HSEsol run on ordered Mg0.5Cd1.5Pd (P6/mmm), fixed MgPd2Zn3 cell finished: theoretical band gap Eg = 0.00 eV
PBEsol run on ordered Mo0.25W0.75 (Immm), under biaxial strain of +1% in the (010) plane finished: theoretical band gap Eg = 0.00 eV
DD-RSH-CAM run on Föppl-structure lithium peroxide, under biaxial strain of +0.8% in the (0001) plane finished: theoretical band gap Eg = 7.02 eV; vs experimental value: unstrained LiO (P63/mmc): optical gap = 3.0 eV (powder, 295 K, UV/Vis diffuse reflectance)
HSE06 run on Ag3SbO4 (P-43n), uniaxial strain ε = +2% along [110] (remark: doubtful) finished: theoretical band gap Eg = 0.75 eV
r2SCAN+SOC run on Co3Pt (Pm-3m) finished: theoretical band gap Eg = 0.00 eV
HSE06+D3(BJ) run on ordered MgTe0.5S0.5 (Cm) finished: theoretical band gap Eg = 2.59 eV
r2SCAN+D3(BJ)-ATM run on CdGa4Bi4Te (R3m) finished: theoretical band gap Eg = 0.00 eV
HSE06 run on monoclinic hafnium oxide (P21/c), +2% biaxial strain in (010), no Poisson relaxation finished: theoretical band gap Eg = 5.71 eV; vs experimental value: unstrained HfO2 (monoclinic, P21/c): band gap = 5.7 eV
DD-RSH-CAM run on calcium metatantalate (Imm2) finished: theoretical band gap Eg = 5.12 eV; vs experimental value: CaTa2O6 (phase not stated): band gap = 4.0 eV
r2SCAN+D4 run on ytterbium oxychloride (R-3m), under an applied pressure of 6 GPa (remark: 4f levels left out) finished: theoretical band gap Eg = 4.99 eV
HISS run on Al7As5Sb2 (R3m) finished: theoretical band gap Eg = 1.32 eV
r2SCAN+rVV10+SOC run on Au3Ag (Pmm2) finished: theoretical band gap Eg = 0.00 eV
LDA (VWN) run on Sr2AgZn (Amm2) finished: theoretical band gap Eg = 0.00 eV
HSE06 run on SrAg4Sb2 (R-3m), uniaxial strain ε = +1% along [11-20] finished: theoretical band gap Eg = 0.00 eV
HSE06 run on YHfN (P-6m2) finished: theoretical band gap Eg = 0.00 eV
HSE06 run on ScHfP2 (C2/m) finished: theoretical band gap Eg = 0.00 eV
PBEsol run on Y2Sc2AlN5 (R3m) (remark: doubtful: the gap is so narrow that the bands may be crossed or inverted) finished: theoretical band gap Eg = 0.05 eV
PBE0 run on Ca4Bi2O (I4/mmm), +4.5% shear strain between [001] and [110] finished: theoretical band gap Eg = 2.01 eV
HSE06 run on AgBC4P2N2 (Cmm2) finished: theoretical band gap Eg = 4.24 eV
HSE06 run on BeHgZnTe3 (Imm2) finished: theoretical band gap Eg = 1.64 eV
HSE06 run on ordered FrTlI1.5Br0.5 (Pm), uniaxial strain ε = +1% along [001] finished: theoretical band gap Eg = 3.76 eV
HSE06 run on Mg2ZnN2 (I4/mmm), +2% uniaxial strain along [100] finished: theoretical band gap Eg = 1.25 eV
r2SCAN run on LaYAuGe (Amm2), fixed LaYRhGe cell finished: theoretical band gap Eg = 0.00 eV
rVV10 run on SnTiSe2Te2 (P3m1) finished: theoretical band gap Eg = 0.00 eV
PBEsol+SOC run on Mn2CoB2 (Cmmm) finished: theoretical band gap Eg = 0.00 eV
revTPSS run on HfTiGaC (P-3m1) finished: theoretical band gap Eg = 0.00 eV
HSE06 run on MoNi2 (Cmcm), fixed MoRh2 cell finished: theoretical band gap Eg = 0.00 eV
PBEsol run on AgGa2S3I (Cm) finished: theoretical band gap Eg = 0.97 eV
HISS run on Ta5W (P-1) finished: theoretical band gap Eg = 0.00 eV
M11-L run on Ag2Zn (I4/mmm) finished: theoretical band gap Eg = 0.00 eV
r2SCAN50 run on Sc2AsPSe6Te2 (P1) finished: theoretical band gap Eg = 3.12 eV
GLLB-SC run on PbZn3S4 (P-43m) finished: theoretical band gap Eg = 1.40 eV